DFT results

DFT-r2SCAN run on Ba3MoO6 in C2/m, -1% biaxial strain in the (010) plane finished: lattice constant a = 10.39 Å, lattice constant b = 6.152 Å, lattice constant c = 6.252 Å, density = 6.006 g/cm³, mean distance to the nearest neighbour = 2.144 Å, shortest distance from Ba to its first shell of neighbours = 2.579 Å
PET-OMAD-S+D3(BJ) (machine-learned potential) run on As4Se3Te3 in Cm, monoclinic, -1% biaxial strain in the (100) plane finished: lowest optical phonon at the zone centre (negative if imaginary) = 49.97 cm⁻¹
DFT-PBEsol run on w-BN in P63mc, -1.2% uniaxial strain along [11-20] finished: volume = 5.8 Å³/atom [measured: unstrained BN (F-43m): volume = 5.91 Å³/atom (diffraction)]
PET-OMat-S (machine-learned potential) run on CoMn7 in Fm-3m, cubic, on the lattice of CoNi7 (remark: without LO-TO splitting) finished: highest zone-center phonon = 283 cm-1